Calculated properties

1. CaV3O8(101) slab (C2/m, No. 12): r²SCAN+U ionization energy 6.6 eV
2. Ti3Co5B2 (P4/mbm, No. 127): DFT (r2SCAN) average volume per atom 11 Å^3/atom [experiment: volume 10.95 Å³/atom (diffraction)]
3. Mg2MnGa3(110) slab (Cmcm, No. 63): DFT (r2SCAN) molecular NH3 adsorption energy (DFT, r2SCAN) -0.89 eV
4. Hf12TiN7 (R-3, No. 148): DFT (PBEsol) density 13.07 g/cm³, decomposition energy (negative if stable) 96 meV/atom, DOS at the Fermi level 0.58 per eV per atom
5. Ag2MgSnS4 (I-42m): hybrid DFT (HSE06) computed min. direct gap 1.65 eV, computed fundamental gap including spin–orbit effects 1.63 eV
6. pyrochlore Y2Ti2O7 (Fd-3m), (110) surface: DFT (r2SCAN) surface energy γ 1.1 J/m²
7. LiY3Ga2 (P-3m1): DFT (r2SCAN) average volume per atom 23 Å^3/atom
8. CuGaSnS4 (I-4, No. 82): DFT (r2SCAN) average volume per atom 22 Å^3/atom
9. CoAsS (P213), neutral As vacancy, As-rich: DFT (r2SCAN) formation energy 3.1 eV
10. Tb2CrSbO7 (Imma, No. 74): r²SCAN+U density 7.52 g/cm³, decomposition energy (negative if stable) -7 meV/atom
11. RhGa15Ge4Sb8Te4(311) slab (Cm, No. 8): DFT (r2SCAN) surface energy γ 0.6 J/m²
12. Ag3NSeO3 (R3c), interstitial P: the study of a defect (r²SCAN, against HSE06's band edges) defect formation energy at mid-gap under the most favorable growth conditions 3.49 eV, interstitial E_f at EF = Eg/2 (elemental chemical potential) -2.87 eV
13. Tb5SiTe4 (I4/m, No. 87): r²SCAN+rVV10 γ (most stable face and termination) 0.66 J/m², electron work function for the energetically most favorable surface orientation and termination 3.11 eV
14. ZrTa2C2(01-15) slab (R-3m, No. 166): r²SCAN+rVV10 surface energy γ 2.5 J/m²
15. Dy2AuBi4 (P-4m2, No. 115): r²SCAN+rVV10 shear modulus of elasticity 27 GPa, modulus of elasticity in tension 72 GPa
16. ErMgNi (Cmcm, No. 63): r²SCAN, for its lowest face E_surf 0.84 J/m², workfunction ϕ 3.54 eV